Simulation summary

[GW (G0W0 from r2SCAN)] Li2GeSSe2 in Cmc21: computed band gap = 3.53 eV
[MS2] AuAl in P4/nmm: computed band gap = 0.00 eV [measured: AuAl (monoclinic B31, P21/m): band gap 0 eV (metallic, no gap)]
[HSE06] ScNbSn in P4/nmm, with the lattice vectors of ScNbGe: computed band gap = 0.00 eV
[optB88-vdW] SbGaF6 in R-3, on the lattice of SbAlF6: computed band gap = 3.97 eV
[WC] LiZrPtIn in F-43m, (001) biaxial strain, ε = +1%: computed band gap = 1.09 eV
[TASK] cadmium(II) selenide in P42/mnm, with the lattice vectors of CdS: computed band gap = 2.50 eV [measured: unstrained CdSe (hexagonal, point group 6mm): band gap 1.75 eV (single crystal, 298 K, direct)]
[PBEsol] ordered Ni3Te1.5Se0.5 in R3: computed band gap = 0.00 eV
[HISS] Mg2AgGaTe4 in I-42m, +4.5% uniaxial strain along [001]: computed band gap = 2.49 eV
[PBEsol+SOC] TaNi3 in Pmmn: computed band gap = 0.00 eV
[r2SCAN] Fe6Ir2RhAu3 in C2/m: computed band gap = 0.00 eV
[r2SCAN+SOC] ordered LiHgTe0.5Se0.5 in C2/m: computed band gap = 0.70 eV
[PBEsol] Sc3Pb in Pm-3m: computed band gap = 0.00 eV
[BEEF-vdW] Ta2Ti3VC3 in P3m1: computed band gap = 0.00 eV
[HSE06] Heusler NbNi2Ga in Fm-3m: computed band gap = 0.00 eV [measured: band gap 0 eV (a metal, no gap)]
[r2SCAN] ordered In0.5Al0.5As0.25Sb0.75 in R3m: computed band gap = 0.16 eV
[r2SCAN] SnGeSi4 in P3m1, at 8 gigapascals (remark: doubtful: the gap is so narrow that the bands may be crossed or inverted): computed band gap = 0.09 eV